Computed values

paraelectric LiNbO₃ (R3̄c), +3% uniaxial strain along [1-100], other dimensions held by PBEsol (remark: doubtful) => hole mass (harmonic mean over directions) 1.810 m_e
ZnGeN₂ (P2₁/c) by PBEsol => volume 11.9 Å³ per atom [expt.: ZnGeN2 (Pna21): volume 11.40 Å³/atom (diffraction)]
Ir2Si (P63/mmc) by PBE => density 16.41 g/cm³, mean distance to the nearest neighbour 2.528 Å, lattice constant a 4.185 Å, lattice constant c 5.503 Å, mean distance from the Ir site to its first shell of neighbours 2.713 Å [expt.: Ir2Si (Pnma): density 17.066 g/cm³ (X-ray)]
SiO₂ (Imma), +1.6% biaxial strain in the (100) plane, other dimensions held by non-SCC DFTB (tight binding) => lowest optical phonon at the zone centre (negative if imaginary) 53.94 cm⁻¹
Ta₄NbVN₆ (P6̄), at 5 GPa by r2SCAN => change in volume -1.566 %
NiPS₃ (C2/m), +3% uniaxial strain along [100] by HSE06 (remark: not the ground state) => net moment 0.40 μB per atom
PbZnSb₄O₁₂ (P3̄1m) by PBEsol => calculated band gap 1.82 eV
TaNb₂CN₂ (P6̄m2) by PBE => density of states within about 0.2 eV of the Fermi level 0.406 states/eV per atom